DFT results

GeSi3 [R3m], +2% biaxial strain in the (0001) plane | GGA-PBEsol | average of the two in-plane principal stresses (tension taken as positive): 3.827 GPa
rhombohedral ordered ZnS0.8Se0.2 [R3m], +1% uniaxial strain along [1-100] | GGA-PBEsol | average electron effective mass: 0.15 mₑ
rhombohedral NNa2NbO6 [R32], at 2.5 GPa | HSE06@PBE | computed electronic band gap: 3.4 eV
tetragonal ordered In0.25Ga0.75N [P-4m2], +1.2% biaxial strain in the (001) plane | LDA | computed electronic band gap: 0.9 eV [lab value: In0.25Ga0.75N (alloy, P63mc): band gap 2.55 eV (film, 105 nm, 295 K, optical transmission)]
Al2PAs [P-4m2] | LDA | computed electronic band gap: 1.3 eV
tetragonal titanium diselenide (TiSe2) [P4_2/nmc] | GGA-PBE | volumetric mass density: 5.286 g/cm3 | avg. NN distance rNN: 2.575 Å | lattice parameter a: 4.466 Å | cell length c: 6.482 Å | mean bond length between the Ti site and its 4 nearest neighbours: 2.575 Å [lab value: TiSe2 (hexagonal, P-3m1): density 5.26 g/cm³]
MgZn3O4 [P3m1] | GW (G0W0@PBEsol) | computed electronic band gap: 2.4 eV [lab value: MgZn3O4 (alloy, P63mc): band gap 3.83 eV (film, optical absorption)]
In3GaSe3S [P3m1], -3% biaxial strain in the (0001) plane | PBE+D3(BJ) (remark: without LO-TO splitting) | highest Γ-point phonon frequency: 292 cm⁻¹
trigonal Cd2HgS3 [P3m1] | MACE-MPA-0 (machine-learned potential) | V/N: 27 Å3/atom
tetragonal Ba2O6SnTi [P4/mmm] | PET-MAD-S 1.6 (machine-learned potential) | V/N: 13 Å3/atom
hexagonal chromium nitride (CrN) [P-6m2], on the lattice of WN | GGA-PBE | density of states N(E) averaged over approximately EF ± 0.2 eV: 0.993 states/eV per atom | ⟨vF⟩: 2.082 10⁵ m/s | electron spin polarization in an energy window around EF: 61.67 % | largest local magnetic moment (spin contribution): 0.983 μB [lab value: unstrained CrN (phase not stated): ordered moment 2.36 μB (for Cr, 4.2 K, low-temperature distorted phase, neutron diffraction)]
trigonal HfSSe [P-3m1], P-3m1 order with 12% unlike pairs | MACE-MPA-0+D3(BJ) (machine-learned potential) | V/N: 23 Å3/atom